Calculated properties

HSE06 run on Sc₂InN (Cmcm), (001) slab, 11.2 Å thick film (remark: doubtful: it includes the strain energy of another functional's geometry) finished: surface energy = 1.0 J/m²
PBEsol run on YPdAs₂ (C2/m), Pd-site Au, 1/8 substitution (remark: doubtful: this method may have relaxed the cell to another structure than the given one) finished: density of states within about 0.4 eV of the Fermi level = 0.619 states/eV per atom
BEEF-vdW run on Ti₅Se₄ (I4/m) finished: density of states within about 0.4 eV of the Fermi level = 0.801 states/eV per atom
HSE06 run on GeSi₂ (I4₁/amd), (110) slab, 5.5 Å thick hydrogen-passivated film (remark: doubtful: the cells may differ in a second way, such as a distortion that only some of them made, so their differences needn't come from the stated change) finished: electron affinity = 3.1 eV
LDA+SOC run on V3W (Fm-3m), (110) surface, 4.3 Å film finished: work function = 4.9 eV
N12 run on SnGe₁₁ (R3), Ge-site As (site 2 of 7), 1/44 substitution (remark: doubtful: it includes the strain energy of another functional's geometry) finished: substitution energy = 0.4 eV
r2SCAN+D3(BJ) run on Cu2HgSnTe4 (I-42m), Zr substituting for Hg, 1 in 4 (remark: doubtful) finished: net spin moment of the cell = 0.445 μB, largest spin moment on one atom = 0.230 μB
PBEsol run on ordered LaPd₂In₀.₅Al₁.₅ (C222), neutral Pd-on-Al antisite defect (4-fold site), 30-atom supercell finished: density of states within about 0.4 eV of the Fermi level = 0.665 states/eV per atom
r2SCAN run on Sr₂CaAu₂ (P4/mbm), neutral Sr-on-Ca antisite defect, 40-atom supercell, referenced to the pure elements finished: formation energy = 0.1 eV
LDA run on Ti₂MnTe₆, ultrathin sheet finished: work function = 4.9 eV
HSE06 run on BaPd₈P₂ (C2/m), (001) slab, 22.5 Å thick film finished: work function = 4.8 eV
HSE06 run on Ga₂Te₅ (digallium pentatelluride) (I4/m), Ga-site Cr, 1/8 substitution (remark: doubtful) finished: calculated widest gap near the Fermi level = 0.836 eV; vs measured: Ga2Te5 (I4/m): smallest direct gap 1.36 eV (film, optical absorption corrected for scattering)
HSE06 run on Chevrel-phase KMo₆S₈ finished: density of states within about 0.4 eV of the Fermi level = 0.362 states/eV per atom
r2SCAN run on IrBiP (P2₁/c), (001) slab, 11.7 Å thick film finished: work function = 4.6 eV
r2SCAN run on ScRh₂CoC (P4/mmm), Rh-site Cu, 1/12 substitution finished: lattice constant a = 4.091 Å, lattice constant c = 3.749 Å, mean distance from the doped site to its 2 nearest neighbours = 1.975 Å, change in volume per atom = -0.287 %
LDA run on SrLaCoH₆ (F-43m), (110) slab, 10.3 Å thick film (remark: doubtful) finished: work function = 3.0 eV
r2SCAN run on MgGeP₂ (magnesium germanium phosphide) (I-42d), Mg-site Cu, 1/10 substitution finished: substitution energy = 1.8 eV
SevenNet-0 (machine-learned potential) run on Ca₂Zn₃ (P4/mbm) (remark: doubtful: it relaxed to a cell whose proportions differ from the given one's by over 8%) finished: bulk modulus = 36 GPa
rMS-RPBEl run on ordered Hg₀.₅Cd₀.₅S₀.₅Te₀.₅ (R3m), S-site P, 1/7 substitution finished: substitution energy = 1.0 eV
HSE06 run on CsPbInBr₄Cl₂ (C2) finished: calculated band gap = 3.7 eV
PBEsol run on InSbSe₂ (R-3m) finished: lowest optical phonon at the zone centre (negative if imaginary) = 56.66 cm⁻¹
PBEsol run on SbGaO₂S (P4mm) finished: lattice constant a = 3.722 Å, lattice constant c = 5.531 Å, density = 5.539 g/cm³, mean distance to the nearest neighbour = 2.097 Å, mean distance from S to its nearest neighbour = 2.213 Å
r2SCAN+rVV10 run on AuNi₃Sn₃ (Cm), (010) slab, 6.0 Å thick film finished: calculated band gap = 0.0 eV
r2SCAN run on TaPd2 (Immm), Ni substituting for Pd, 1 in 18 finished: lattice constant a = 2.873 Å, lattice constant b = 3.822 Å, lattice constant c = 8.416 Å, mean distance from the doped site to its 12 nearest neighbours = 2.762 Å, change in volume per atom = -0.852 %